PBE+D3(BJ) predicts that In7P6As in R3m, rhombohedral (remark: doubtful: it includes the strain energy of another functional's geometry) has an E_f of -0.17 eV atom⁻¹.
DFT (LDA) predicts that AlP2N3 in Fmm2, orthorhombic (remark: doubtful: it includes the strain energy of another functional's geometry) has an E_f of 0.03 eV atom⁻¹.
MACE-MPA-0+D3(BJ) (machine-learned potential) gives Al2PAs in P3m1, trigonal an E_f of -0.50 eV atom⁻¹.
DFT (LDA) predicts that InSbSe2Te in R3m, rhombohedral has an E_f of -0.28 eV atom⁻¹.
PET-OMat-S (machine-learned potential) gives Ti4ZnSnC2 in P-6m2, hexagonal an E_f of -0.67 eV atom⁻¹.
PBE+D3(BJ) predicts that InAlSe3 in P63/mmc, hexagonal has an E_f of -0.55 eV atom⁻¹.
DFT-PBEsol gives In3NPAs in P3m1, trigonal an E_f of 0.04 eV atom⁻¹.
DFT (LDA) predicts that RuCoIrSi6 in Imm2 (remark: doubtful: it includes the strain energy of another functional's geometry) has an E_f of -0.50 eV atom⁻¹.
DFT-PBEsol predicts that Ca2AlNbO6 in P4/mmm, tetragonal has an E_f of -3.02 eV atom⁻¹.
PBEsol+D3 predicts that CdZnO2 in P3m1 (remark: doubtful: it includes the strain energy of another functional's geometry) has an E_f of -1.26 eV atom⁻¹.
Experimentally, InN (P63mc) has a formation enthalpy of -21 kJ/mol (wurtzite, 298 K). DFT-PBEsol predicts that indium mononitride (InN) has an E_f of -0.04 eV atom⁻¹.
In experiments on LaCrO3 (Pnma), the formation enthalpy is -1536 kJ/mol (298.15 K, from solid-state cell emf measured at 875-1175 K). DFT-PBEsol predicts that lanthanum orthochromite (LaCrO3) in R-3c, rhombohedral (remark: doubtful: it includes the strain energy of another functional's geometry) has an E_f of -2.84 eV atom⁻¹.